Simulation summary

MnZnS2 (P4/mmm) | DFT (LDA) | lattice parameter a: 3.459 Å | c-axis lattice parameter: 4.976 Å | mass per unit volume: 5.144 g/cm³ | average distance from each atom to its closest neighbor: 2.446 Å | shortest interatomic distance: 2.446 Å
Cd3Zn2Te5 (Imm2) | DFT-r2SCAN | lattice parameter a: 4.496 Å | b-axis length: 22.66 Å | c-axis lattice parameter: 6.363 Å | mass per unit volume: 5.666 g/cm³ | average distance from each atom to its closest neighbor: 2.717 Å | Cd–neighbour distance averaged over the 4 closest atoms: 2.826 Å
Ge3Si5 (P3m1), Ga substituting for Ge (site 3 of 3), 1 in 12 | DFT-PBE | lattice parameter a: 3.922 Å | c-axis lattice parameter: 13.02 Å | average nearest-neighbor distance at the 4-coordinate dopant site: 2.421 Å | atomic volume change ΔΩ/Ω_0: 0.103 %
lautite (CuAsS) (Pnma, #62) | DFT (LDA) | lattice parameter a: 11.17 Å | b-axis length: 3.724 Å | c-axis lattice parameter: 5.310 Å | mass per unit volume: 5.127 g/cm³ | average distance from each atom to its closest neighbor: 2.245 Å | shortest interatomic distance: 2.232 Å [experiment: a = 11.356, b = 3.754, c = 5.453 Å (diffraction, on the paper's own axes); CuAsS (lautite, Pna21): density 4.9 g/cm³]
indium aluminum nitride In2AlN3 (P3m1, #156), Hg-for-Al substitution (Hg_{Al}), substituted fraction x = 1/4 | DFT-r2SCAN | lattice parameter a: 3.447 Å | c-axis lattice parameter: 8.376 Å | average nearest-neighbor distance at the 4-coordinate dopant site: 2.309 Å | atomic volume change ΔΩ/Ω_0: 3.801 %
barium hafnium zirconium oxide Ba2HfZrO6 (P4/mmm, #123) | DFT-PBEsol | lattice parameter a: 4.164 Å | c-axis lattice parameter: 8.330 Å
tantalum niobium phosphide TaNb3P4 (Pmm2, #25), Hf-for-Nb substitution (Hf_{Nb}) (site 3 of 3), -1.2% biaxial strain in the (010) plane ({100} in the parent tetragonal cell), 1/12 doping | DFT-PBEsol | lattice parameter a: 3.274 Å | b-axis length: 3.371 Å | c-axis lattice parameter: 11.14 Å | average nearest-neighbor distance at the 6-coordinate dopant site: 2.553 Å | atomic volume change ΔΩ/Ω_0: 0.481 %
WMoSe4 (P-3m1), V substituting for Mo, 1 in 6 | PBE+D3(BJ) | lattice parameter a: 3.282 Å | c-axis lattice parameter: 25.29 Å | average nearest-neighbor distance at the 6-coordinate dopant site: 2.479 Å | atomic volume change ΔΩ/Ω_0: -0.569 %